Simulation summary

With r²SCAN, we obtain for V4WRu (P4/mmm) an energy of formation of -0.25 eV per atom. With LDA, we obtain for Sr2BiNbO6 (C2/m) (remark: doubtful: it includes the strain energy of another functional's geometry) an energy of formation of -2.98 eV per atom. Calculations on WTa2Mo2C5 (R3m) with PBEsol yield an energy of formation of -0.19 eV per atom. Calculations on MgHf2C (R3m) with RPA@PBEsol (remark: doubtful: it includes the strain energy of another functional's geometry) yield an energy of formation of -0.48 eV per atom. Calculations on Y9In3O2 (P-3m1) with MACE-MPA-0 (machine-learned potential) yield an energy of formation of -1.13 eV per atom. With r²SCAN, we obtain for Ti3MoCu3 (R3m) an energy of formation of 0.15 eV per atom. With PBEsol, we obtain for NaAuSe2 (C2/m) an energy of formation of -0.48 eV per atom. Calculations on Cu2Cd3Sn (Cmmm) with r²SCAN yield an energy of formation of 0.19 eV per atom. With PBEsol, we obtain for WMoRuCo5 (P1) an energy of formation of -0.09 eV per atom. With AM05, we obtain for Ni2PdIn4 (R-3m) an energy of formation of -0.07 eV per atom. Calculations on NaLi2LaBi2 (P-3m1) with HSE06 yield an energy of formation of -0.85 eV per atom. With r²SCAN, we obtain for O3-NaNiO2 (R-3m) an energy of formation of -1.42 eV per atom. With r²SCAN, we obtain for InPbIO6 (P312) an energy of formation of -1.09 eV per atom. Calculations on Ag7Sn (Fmmm) with PET-OMAD-S (machine-learned potential) yield an energy of formation of -0.01 eV per atom. Calculations on Bi2Sb4Se9 (P-1) with r2SCAN-L (remark: doubtful: it includes the strain energy of another functional's geometry) yield an energy of formation of -0.31 eV per atom. With r²SCAN, we obtain for SrGeF6 (R-3) an energy of formation of -3.30 eV per atom. With rMS-RPBEl, we obtain for Mn5Co (Pmmm) (remark: doubtful: it includes the strain energy of another functional's geometry) an energy of formation of 0.24 eV per atom. Calculations on BaSr2Zn3O6 (C2) with PBEsol yield an energy of formation of -2.12 eV per atom. With PBEsol, we obtain for Y4HfAu5 (P4/mmm) an energy of formation of -0.78 eV per atom. With r2SCAN+rVV10, we obtain for CrMo3C2N2 (P3m1) an energy of formation of -0.33 eV per atom. Calculations on TiMn4Mo (F-43m) with AM05 yield an energy of formation of -0.19 eV per atom. Calculations on TiTcNiAl (F-43m) with r²SCAN yield an energy of formation of -0.60 eV per atom. With SevenNet-l3i5 (machine-learned potential), we obtain for Cs2La2SSe3 (P3m1) an energy of formation of -1.84 eV per atom. With HSE06, we obtain for KLiZnTe2 (I-4m2) (remark: doubtful: it includes the strain energy of another functional's geometry) an energy of formation of -0.98 eV per atom. Calculations on KMgCuTe2 (P2/c) with PBEsol+D3(BJ) (remark: doubtful: it includes the strain energy of another functional's geometry) yield an energy of formation of -0.55 eV per atom. With HSE06, we obtain for Ti3VC2P2 (P-3m1) an energy of formation of -1.09 eV per atom. Calculations on YCu2Sb (P6_3/mmc) with r²SCAN yield an energy of formation of -0.54 eV per atom. With r2SCAN+SOC, we obtain for 84R-SiC an energy of formation of -0.36 eV per atom. When SiC (F-43m) is measured, the formation enthalpy is -73.1 kJ/mol (give or take 0.033, at 298 K). Calculations on VCrFe4 (F-43m) with optB88-vdW (remark: doubtful: it includes the strain energy of another functional's geometry) yield an energy of formation of 0.14 eV per atom. Calculations on Na2CdCl4 (C2/m) with PBEsol+D3(BJ) yield an energy of formation of -1.81 eV per atom. With MACE-MPA-0 (machine-learned potential), we obtain for Fe3Co2Pt (P-3m1) an energy of formation of -0.06 eV per atom. Calculations on Nb3Co8Pt (P3m1) with r²SCAN yield an energy of formation of -0.17 eV per atom.